## MgTe2Zn in Cmmm
HSE06 results
computed band gap Eg: 2.37 eV

## S3Sb4Te3 in C2/m
PBE+D3(BJ) results
computed band gap Eg: 0.00 eV

## CoMnV2O7 in C2
PBEsol results
computed band gap Eg: 0.00 eV

## rhombohedral BaTiO3 in R3m, +2% uniaxial strain along [0001]
HSE06 results
computed band gap Eg: 4.12 eV
experimental value: unstrained BaTiO3 (P4mm): band gap 3.1 eV (single crystal)

## AlGaN2 in P-4m2
HSE06 results
computed band gap Eg: 4.09 eV

## AlInN2 in Cm, +0.8% biaxial strain in the (001) plane
PBEsol results
computed band gap Eg: 1.11 eV
experimental value: Al0.5In0.5N (alloy, wurtzite, P63mc): optical gap 2.56 eV (film, sputtered on sapphire, degenerate n-type 10^20-10^21 cm-3, Burstein-Moss shifted)

## Cd3S4Zn in P-43m
PBEsol+D3(BJ) results
computed band gap Eg: 1.27 eV

## AgAlS2 in P3m1
AM05 results
computed band gap Eg: 1.84 eV
experimental value: AgAlS2 (I-42d): band gap 3.13 eV (single crystal, room-temperature gap)

## perovskite BaO3Sn
PBE results
computed band gap Eg: 0.42 eV
experimental value: band gap 3.1 eV (perovskite)

## B2NSb in P3m1, at 2 GPa
LDA results
computed band gap Eg: 0.00 eV

## BIn3P4 in P-43m, at 2 GPa
GLLB-SC results
computed band gap Eg: 1.03 eV

## Bi2S2Te in I41md
PBE0@PBE results
computed band gap Eg: 2.66 eV